Simulation summary

| formula | symmetry | case | expt. | functional | remark | result |
|---|---|---|---|---|---|---|
| GaAsO4 | C2221 | wavelength: 1064 | - | crystal optics for second-harmonic generation (r²SCAN's bands, shifted to HSE06's gap) | - | birefringence (λ = 1064 nm) 0.005 |
| BeCO₃·H₂O | P1, triclinic | wavelength: 1064 | - | crystal optics for second-harmonic generation (r²SCAN+rVV10's bands, shifted to HSE06's gap) | - | birefringence (λ = 1064 nm) 0.153; shortest wavelength generated by phase-matched frequency doubling 169 nm |
| NaBaSb | P6̄2m, hexagonal | - | - | an independent-particle absorption spectrum (r²SCAN+rVV10, shifted to G0W0's gap) | - | birefringence (λ = 1064 nm) 0.039; refractive index at 1064 nm 2.90; calculated energy of the absorption threshold above the fundamental gap 0.06 eV |
| RbSn(CO₃)F | P3m1, trigonal | wavelength: 1064 | - | crystal optics for second-harmonic generation (PBE's bands, shifted to HSE06's gap) | - | birefringence (λ = 1064 nm) 0.240; shortest wavelength generated by phase-matched frequency doubling 310 nm |
| CsHg(CO₃)F | P6̄, hexagonal | wavelength: 1064 | - | crystal optics for second-harmonic generation (r²SCAN's bands, shifted to HSE06's gap) | - | birefringence (λ = 1064 nm) 0.113; shortest wavelength generated by phase-matched frequency doubling 360 nm |
| Rb₂KTaOS₃ | Cm, monoclinic | wavelength: 1064 | - | crystal optics for second-harmonic generation (r²SCAN's bands, shifted to HSE06's gap) | - | birefringence (λ = 1064 nm) 0.135; shortest wavelength generated by phase-matched frequency doubling 323 nm |
| CaMgSi | P4/nmm, tetragonal | - | - | an independent-particle absorption spectrum (r²SCAN, shifted to G0W0's gap) | on G0W0's gap | birefringence (λ = 1064 nm) 0.122; refractive index at 1064 nm 3.88 |
| r-BN | R3m, rhombohedral | wavelength: 1064 | BN (hexagonal layered (hBN), P63/mmc): size of the birefringence 0.9 (single crystal, at 250 nm, optically negative, imaging spectroscopic ellipsometry) | crystal optics for second-harmonic generation (r²SCAN's bands, shifted to HSE06's gap) | - | birefringence (λ = 1064 nm) 0.465; shortest wavelength generated by phase-matched frequency doubling 228 nm |
| LiGaSi2N4 | I-4 | wavelength: 1064 | - | crystal optics for second-harmonic generation (r²SCAN+rVV10's bands, shifted to HSE06's gap) | - | birefringence (λ = 1064 nm) 0.013 |
| K2TeO3 | P63 | wavelength: 1064 | - | crystal optics for second-harmonic generation (r²SCAN+rVV10's bands, shifted to HSE06's gap) | - | birefringence (λ = 1064 nm) 0.034; shortest wavelength generated by phase-matched frequency doubling 444 nm |
| YBiTa₂O₈ | P2, monoclinic | wavelength: 1064 | - | crystal optics for second-harmonic generation (r²SCAN+rVV10's bands, shifted to HSE06's gap) | - | birefringence (λ = 1064 nm) 0.140; shortest wavelength generated by phase-matched frequency doubling 346 nm |
| rhombohedral LiNbO₃ | R3c, rhombohedral | wavelength: 1064 | size of the birefringence 0.0919 (single crystal, at 600 nm) | crystal optics for second-harmonic generation (r²SCAN's bands, shifted to HSE06's gap) | - | birefringence (λ = 1064 nm) 0.049; shortest wavelength generated by phase-matched frequency doubling 590 nm |
| RbMoO₃F | Cm, monoclinic | wavelength: 1064 | - | crystal optics for second-harmonic generation (r²SCAN's bands, shifted to HSE06's gap) | - | birefringence (λ = 1064 nm) 0.309; shortest wavelength generated by phase-matched frequency doubling 369 nm |
| GaPO₄ | C222₁, orthorhombic | - | - | crystal optics for second-harmonic generation (r²SCAN's bands, shifted to HSE06's gap) | - | birefringence (λ = 1064 nm) 0.008 |
| LaGaTeO₆ | P312, trigonal | wavelength: 1064 | - | crystal optics for second-harmonic generation (r²SCAN's bands, shifted to HSE06's gap) | - | birefringence (λ = 1064 nm) 0.038; shortest wavelength generated by phase-matched frequency doubling 436 nm |